Calculations on Zr2Hf3CN4 in R3m with PBE (remark: doubtful) yield a DOS near E_F (about ±0.2 eV) of 0.317 states/eV per atom.
Calculations on tetragonal TiPbO3 in P4mm (under uniaxial strain of -0.75% in the [110] direction) with PBE yield an a-axis length of 3.827 Å, a length of lattice vector c of 4.799 Å, a D_calc of 7.161 g/cc, an average distance from each atom to its closest neighbor of 1.992 Å, a minimum first-shell coordination distance d_min of Ti of 1.748 Å and a longest Ti–neighbour distance in the first coordination sphere of 1.748 Å. When unstrained TiPbO3 (P4mm) is measured, the density is 7.9 g/cm³ (single crystal). When unstrained TiPbO3 (tetragonal perovskite, P4mm) is measured, a = 3.904, c = 4.152 Å (300 K).
With r²SCAN+D3(BJ), we obtain for 2H-TaS2 in P63/mmc a DOS near E_F (about ±0.2 eV) of 0.727 states/eV per atom.
With PBE, we obtain for LiC in Immm (biaxial ε_∥ = -2%, (001) plane) a calculated energy band gap of 3.14 eV.
Calculations on cubic TaN with revPBE (remark: doubtful) yield a DOS near E_F (about ±0.2 eV) of 0.376 states/eV per atom.
With PBE, we obtain for Ni2Al3 in R-3m (under uniaxial strain of +1% in the [0001] direction) a DOS near E_F (about ±0.2 eV) of 0.641 states/eV per atom, an energy relative to the unstrained structure of 0.781 meV atom⁻¹ and a σ (uniaxial, tension positive) of 1.402 GPa.
With HSE06@PBE, we obtain for ZrSiC2 in P63mc (-2% biaxial strain in the (10-10) plane) (remark: doubtful: the k-points may have missed a band edge, or a crossing of bands) a calculated minimum direct energy gap of 1.456 eV.
Calculations on SnSi7C8 in P3m1 with GFN1-xTB (tight binding) yield a calculated energy band gap of 2.03 eV.
With PBE, we obtain for GaBePt2 in Fm-3m a DOS near E_F (about ±0.2 eV) of 0.459 states/eV per atom and an average electron speed at the Fermi level of 7.331 10⁵ m/s.
Calculations on TiBaO3 in C2221 (+1.5% strain along [001], no Poisson relaxation) with PBE yield a calculated minimum direct energy gap of 2.263 eV. In the lab, unstrained TiBaO3 (tetragonal, P4mm) shows a smallest direct gap of 3.05 eV (single crystal, 298 K, from k^2 extrapolation, optical absorption edge).
With PBE, we obtain for CdMg2PAs in P3m1 (remark: doubtful: the k-points may have missed a band edge, or a crossing of bands) a calculated energy band gap of 0.59 eV.
Calculations on a two-dimensional crystal of MoNbS4 with r²SCAN+SOC yield a vacuum work function of 6.18 eV.
Calculations on NiIr2Fe in P-6m2 (fixed FeCo2Ni cell) with PBEsol yield a calculated energy band gap of 0.00 eV.
With PBE, we obtain for MgSiO3 in R3c (+2.4% biaxial strain in the (0001) plane) a hole effective mass (harmonic mean over directions) of 1.880 m₀, an energy relative to the unstrained structure of 15.39 meV atom⁻¹ and a direction-averaged in-plane stress σ_ip (positive for tension) of 11.86 GPa.
With HSE06@PBE, we obtain for Pb3ZnO4 in I4mm a calculated energy band gap of 2.92 eV.
Calculations on rhombohedral GeTe (under an applied pressure of 6 GPa) with r2SCAN yield an a-axis length of 4.079 Å, a length of lattice vector c of 10.22 Å, a D_calc of 6.771 g/cc, an average distance from each atom to its closest neighbor of 2.780 Å, a minimum first-shell coordination distance d_min of Ge of 2.780 Å and a longest Ge–neighbour distance in the first coordination sphere of 3.046 Å. When GeTe (R3m) at ambient pressure is measured, the density is 6.2 g/cm³ (approximate). When GeTe (rhombohedral, R3m) at ambient pressure is measured, a = 4.17, c = 10.66 Å.
Calculations on Cr5B3 in I4/mcm (under uniaxial strain of -1.2% in the [001] direction) with PBE yield a DOS near E_F (about ±0.4 eV) of 0.780 states/eV per atom, an energy relative to the unstrained structure of 1.773 meV atom⁻¹ and a σ (uniaxial, tension positive) of -5.313 GPa.
Calculations on a two-dimensional crystal of ReVS4 (strained -2% along both in-plane axes) with r2SCAN yield an energy relative to the unstrained structure of 13.10 meV atom⁻¹ and a mean normal membrane stress (tension positive) of -3.749 N/m.
With PBE, we obtain for Ga2Al3P2As3 in Imm2 (remark: doubtful) a CBM effective mass of 0.38 m₀.
With LDA, we obtain for a two-dimensional crystal of AlSe (fixed GaSe cell) an EA of 4.10 eV.
With MACE-MPA-0 (machine-learned potential), we obtain for Zn7S4Se3 in R3m (+1.6% biaxial strain in the (0001) plane) an energy relative to the unstrained structure of 4.406 meV atom⁻¹ and a direction-averaged in-plane stress σ_ip (positive for tension) of 1.978 GPa.
Calculations on ZnNd2O4 in I4/mmm with SevenNet-0 (machine-learned potential) yield a wavenumber of the lowest-lying optical phonon at the Brillouin zone centre (negative if imaginary) of 88.95 cm-1.
Calculations on Sn3Ge2Si in P3m1 with MS2 (remark: doubtful: it includes the strain energy of another functional's geometry) yield a ΔE_f of 0.09 eV per atom.
Calculations on Cu2GaAlO4 in Pc with PBEsol yield a mean bond length between the Cu site and its 4 nearest neighbours of 2.144 Å.
Calculations on 3R-ScCuO2 with SevenNet-0 (machine-learned potential) yield a mean atomic volume of 13.0 Å³ per atom. Experimentally, it has a volume of 12.75 Å³/atom (diffraction).
Calculations on Ga4SbAs3 in P-43m with GFN1-xTB (tight binding) yield a mean atomic volume of 25.3 Å³ per atom.
Calculations on Ta2PbBa3O9 in P-3m1 with PBEsol yield a calculated minimum direct energy gap of 2.459 eV.
Calculations on diamond cubic Sn (biaxial ε_∥ = +0.5%, (001) plane) with PBEsol yield a mean atomic volume of 34.9 Å³ per atom. Experiment gives unstrained Sn (Fd-3m) a volume of 34.19 Å³/atom (diffraction).
Calculations on Al8CuRh2Ti in Cmmm with PBE yield a longest Rh–neighbour distance in the first coordination sphere of 2.731 Å.
Calculations on wurtzite ZnO in P63mc (under uniaxial strain of -1.5% in the [11-20] direction) with PBEsol yield a calculated energy band gap of 0.67 eV. In experiments on unstrained ZnO (P63mc), the band gap is 3.37 eV (powder, 10 K, photoluminescence).
Calculations on RbCo2As2 in I4/mmm with r2SCAN yield a mean atomic volume of 20.2 Å³ per atom.
With PBEsol, we obtain for NiAl2 in Fm-3m (remark: without LO-TO splitting) a top zone-centre optical mode of 318 cm-1.